We ran r²SCAN on LiAlO2 in P41212 and found that its cell volume per atom is 10.4 Å^3/atom. In experiments on LiAlO2 (P41212), the volume is 10.52 Å³/atom (diffraction).
When triclinic Br8Ge2KPu in No. 2 is calculated with r2SCAN+rVV10, the cell volume per atom is 34.0 Å^3/atom.
When tetragonal intermetallic Ti2CrPt in No. 123 is calculated with r²SCAN, the cell volume per atom is 14.7 Å^3/atom.
When AgTe2Se in I4/mmm is calculated with r2SCAN+rVV10, the cell volume per atom is 25.5 Å^3/atom.
When Ge(oP32) is calculated with r²SCAN, the cell volume per atom is 23.5 Å^3/atom. Experiment gives Ge (Fd-3m) a volume of 22.64 Å³/atom (298 K, diffraction).
When monoclinic AgSe2Te3Y6 in No. 12 is calculated with r2SCAN+rVV10, the cell volume per atom is 26.8 Å^3/atom.
We ran r²SCAN on Dy3NS3 in Pnma and found that its cell volume per atom is 20.9 Å^3/atom.
When monoclinic intermetallic NiCu3Ga2 in No. 12 is calculated with r²SCAN, the cell volume per atom is 12.3 Å^3/atom.
When C16H12N6O2 in P21/c is calculated with r2SCAN+rVV10, the cell volume per atom is 9.4 Å^3/atom.
We ran r²SCAN on orthorhombic intermetallic ScMgInGa in No. 47 and found that its cell volume per atom is 19.9 Å^3/atom.
When tetragonal V2CrB2 (vanadium chromium boride) in No. 127 is calculated with r²SCAN, the cell volume per atom is 9.4 Å^3/atom.
When monoclinic Cm(NO3)(SO4)·3H2O in No. 11 is calculated with r2SCAN+rVV10, the cell volume per atom is 9.8 Å^3/atom.